cubic Ba2InSbO6 [Fm-3m, cubic] / r2SCAN / formation energy: -2.41 eV/atom
MoPt [Pmma] / r2SCAN / volume: 15.1 Å³/atom
hexagonal actinium iodide [P-6, hexagonal] / r2SCAN+rVV10 / shear modulus: 8 GPa / Young's modulus: 20 GPa
rhombohedral Zn2Ti3O8 [R-3m, rhombohedral] / HSE06 / magnetic moment: 0.00 μB/atom
orthorhombic VFePt2 [Pmmn, orthorhombic], neutral iron vacancy / r2SCAN / change of the net moment by a vacancy: -2.28 μB
orthorhombic BaV2O5(SeO3) [Pnma, orthorhombic] / HSE06 / theoretical least direct gap: 3.32 eV / theoretical band gap with spin-orbit coupling: 3.25 eV [experimental value: band gap = 2.13 eV (powder, UV-vis diffuse reflectance)]
trigonal AgPt2IrSe6 [P-31m, trigonal] / HSE06 / theoretical least direct gap: 0.78 eV
CaCo7Si3 [I4/mmm] / r2SCAN / formation energy: -0.30 eV/atom
(150) CrB-type tantalum monoboride surface / r2SCAN / work function: 4.62 eV [experimental value: TaB (Cmcm): work function = 2.9 eV]
(10-1) monoclinic BaLa5Sb6 surface [C2/m, monoclinic] / r2SCAN / work function: 4.27 eV
trigonal NaGaTe2 [P3m1, trigonal] / r2SCAN+rVV10 / density: 4.63 g/cm³ / cohesive energy: 2.80 eV/atom / states at Fermi level: 0.157 per eV per atom
MgBeGa [Pnma], (301) surface / r2SCAN / work function: 3.72 eV